Task: estimate the TM result for HfVS3Te (space group P3m1) (+1.5% biaxial strain in the (0001) plane).
Answer: DOS within ~0.2 eV of E_F 0.444 states/eV per atom, electron spin polarization in an energy window around E_F 75.55 % and maximum local spin moment 1.333 μB

Q: What does DFT-PBEsol give for orthorhombic Ta11Cr (space group Cmmm) (at 12 GPa)?
A: The volume per atom is 16.3 Å^3/atom.

Q: What does DFT-PBEsol give for tetragonal BST50 (space group P4/mmm)?
A: The volume per atom is 12.2 Å^3/atom.

Task: estimate the DFT-r2SCAN result for brannerite-type zinc metavanadate (space group C2/m) (+1% uniaxial strain along [001]).
Answer: calculated band gap 2.50 eV
Experiment gives unstrained ZnV2O6 (C2/m) a band gap of 2.09 eV (powder, diffuse reflectance).